[DFT (r2SCAN)] ilmenite-type MnGeO3: cell volume per atom = 10 Å³/atom; vs expt.: MnGeO3 (Pbca): volume = 12.07 Å³/atom (diffraction)
[r2SCAN+rVV10] ytterbium manganese antimonide YbMn2Sb2 [P-3m1]: cell volume per atom = 25 Å³/atom; vs expt.: volume = 26.35 Å³/atom (diffraction)
[DFT (r2SCAN)] ordered Hf0.5Zr0.5N [P6_3/mmc]: cell volume per atom = 12 Å³/atom
[DFT (r2SCAN)] barium rhodium niobium oxide Ba2RhNbO6 [P4/mmm]: cell volume per atom = 13 Å³/atom
[DFT (r2SCAN)] zircon-type YCrO4: cell volume per atom = 13 Å³/atom; vs expt.: volume = 13.17 Å³/atom (diffraction)
[DFT (PBE)] ScTa3Os2Pt2 [P4/mmm]: cell volume per atom = 17 Å³/atom
[DFT (PBE)] lithium aluminum silicide Li7AlSi [P3m1]: cell volume per atom = 16 Å³/atom
[DFT (r2SCAN)] BIBO (BiB3O6): cell volume per atom = 11 Å³/atom; vs expt.: volume = 11.13 Å³/atom (diffraction)
[DFT (r2SCAN)] Cs3Fe4(PO4)4 [P1]: cell volume per atom = 17 Å³/atom
[DFT (r2SCAN)] (H3O)ZnAsO4 [P1]: cell volume per atom = 11 Å³/atom
[DFT (r2SCAN)] lanthanum yttrium gallium oxide LaY2GaO6 [P2_1]: cell volume per atom = 13 Å³/atom
[r2SCAN+rVV10] sodium indium selenide NaIn5Se8 [F-43m]: cell volume per atom = 27 Å³/atom
[r2SCAN+rVV10] calcium iridium silicide CaIrSi [P4/nmm]: cell volume per atom = 19 Å³/atom
[DFT (r2SCAN)] RuB [I41md]: cell volume per atom = 10 Å³/atom
[DFT (r2SCAN)] ReRuSiP [P2_1]: cell volume per atom = 14 Å³/atom
[DFT (r2SCAN)] Pb3(AsO4)2 [R-3m]: cell volume per atom = 14 Å³/atom; vs expt.: Pb3(AsO4)2 (P21/c): volume = 15.04 Å³/atom (diffraction)
[hybrid DFT (HSE06)] KMnO2 [P21/m]: cell volume per atom = 14 Å³/atom
[HSEsol] ordered AlSb0.5As0.5 [P-4m2]: cell volume per atom = 26 Å³/atom
[DFT (PBE)] intermetallic LiIr2Al [Fm-3m]: cell volume per atom = 13 Å³/atom
[r2SCAN+U] SrMo2O2(P2O7)2 [P2_1/c]: cell volume per atom = 13 Å³/atom
[r2SCAN+rVV10] cesium rubidium manganese chloride Cs2RbMnCl6 [I4/m]: cell volume per atom = 32 Å³/atom
[DFT (r2SCAN)] cesium barium copper carbide CsBaCuC4 [R3m]: cell volume per atom = 26 Å³/atom
[DFT (PBE)] monoclinic Li2ZrO3 [C2/c]: cell volume per atom = 10 Å³/atom
[DFT (PBE)] Tl3SbS3 [R3m]: cell volume per atom = 30 Å³/atom
[DFT (PBE)] GdPt2Si [Pnma]: cell volume per atom = 18 Å³/atom
[DFT (PBE)] orthorhombic BaZn2As2: cell volume per atom = 24 Å³/atom; vs expt.: volume = 23.19 Å³/atom (diffraction)
[DFT (PBE)] SrRhSi [P4/nmm]: cell volume per atom = 25 Å³/atom
[DFT (r2SCAN)] rhenium osmium nitride Re2Os2N [P6_3/mmc]: cell volume per atom = 12 Å³/atom
[DFT (PBE)] BeH(BH4) [Cc]: cell volume per atom = 9 Å³/atom
[r2SCAN+rVV10] KNa2AuO2 [Pnnm]: cell volume per atom = 17 Å³/atom; vs expt.: volume = 18.71 Å³/atom (diffraction)
[hybrid DFT (HSE06)] barium magnesium bismuth antimonide Ba2MgBiSb [Cmc2_1]: cell volume per atom = 40 Å³/atom
[r2SCAN+rVV10] rubidium copper bromide RbCuBr4 [P2_1/c]: cell volume per atom = 31 Å³/atom